With r2SCAN, we obtain for In2GaTe2Se (Immm) a distance from Ga to its farthest first-shell neighbor of 3.054 Å.
Calculations on Co (Fm-3m) with PBE yield a magnetic moment per atom of 1.62 μB per atom. In experiments on Co (Fm-3m), the saturation moment per atom is 1.7 μB (fcc, approximate value).
With PBE, we obtain for RuNiGeSi (P2_1/m) a lattice parameter a of 5.598 Å, a unit cell dimension b of 3.096 Å, a unit-cell edge length c of 6.355 Å, a D_calc of 7.855 g/cm³, a mean nearest-neighbor separation of 2.388 Å and an interaxial angle β in the conventional cell of 90.87 °.
Calculations on Cu5Zn (P-3m1) ((11-20)-plane biaxial strain: +2.4%) with PBEsol yield a DOS near EF (about ±0.2 eV) of 0.295 states/eV per atom, a strain energy Es of 9.073 meV atom⁻¹ and an average in-plane normal stress (+ tensile, − compressive) of 5.618 GPa.
With PBEsol, we obtain for zinc blende ZnS (F-43m) ((110)-plane biaxial strain: +0.75%) (remark: without LO-TO splitting) a highest optical phonon frequency at Γ of 277 1/cm. Experiment gives unstrained ZnS (F-43m) a highest zone-centre phonon of 277 cm⁻¹ (Raman scattering at room temperature).
Calculations on BaSn2PAs (P4mm) (under 1.5 GPa pressure) with PBEsol (remark: doubtful) yield a DOS near EF (about ±0.2 eV) of 0.410 states/eV per atom.
Calculations on cubic aluminium phosphide with r2SCAN yield a ΔEf of -0.75 eV per atom. Experimentally, it has a formation enthalpy of -167 kJ/mol (zinc blende, 298 K).
With PBE+D3(BJ), we obtain for TaW2MoSe8 (Pmm2) a ΔEf of -0.64 eV per atom.
With GFN1-xTB (tight binding), we obtain for GeSi11 (P3m1) a direction-averaged hole mass mh (harmonic mean) of 0.292 m_0, a VRH shear modulus G of 45.17 GPa, an E_VRH of 114.7 GPa, a single-crystal elastic constant C11 of 150.0 GPa and a single-crystal elastic constant C12 of 53.37 GPa.
Calculations on ordered In0.5Ga0.5N (R-3m) with PET-OMat-S (machine-learned potential) yield a V/N of 11.4 Å³ per atom.
Calculations on Pb3Zr2TiO9 (Pm) with PBEsol yield a lattice parameter a of 4.217 Å, a unit cell dimension b of 4.051 Å, a unit-cell edge length c of 12.16 Å, a D_calc of 7.958 g/cm³, a mean nearest-neighbor separation of 2.046 Å and an interaxial angle β in the conventional cell of 91.13 °.
Calculations on KAgTe (P4/nmm) with PET-MAD-S 1.6+D3(BJ) (machine-learned potential) yield a V/N of 29.3 Å³ per atom.
Calculations on Co15Al4 (P4/mmm) with PBEsol yield a magnetic moment per atom of 1.09 μB per atom.
Calculations on ordered Hf0.5Ti0.5MoO4 (P2/m) (+1.5% uniaxial strain parallel to [001]) with r2SCAN yield a V/N of 11.5 Å³ per atom.
With r2SCAN, we obtain for TaWNb2P4 (Amm2) (in the TaWMo2P4 lattice) a DOS near EF (about ±0.2 eV) of 0.280 states/eV per atom.
Calculations on ordered Si2.75Ge0.25N4 (P1) (-1% uniaxial strain parallel to [001]) with GFN1-xTB (tight binding) yield a strain energy Es of 0.845 meV atom⁻¹ and a uniaxial tensile stress (negative in compression) of -2.335 GPa.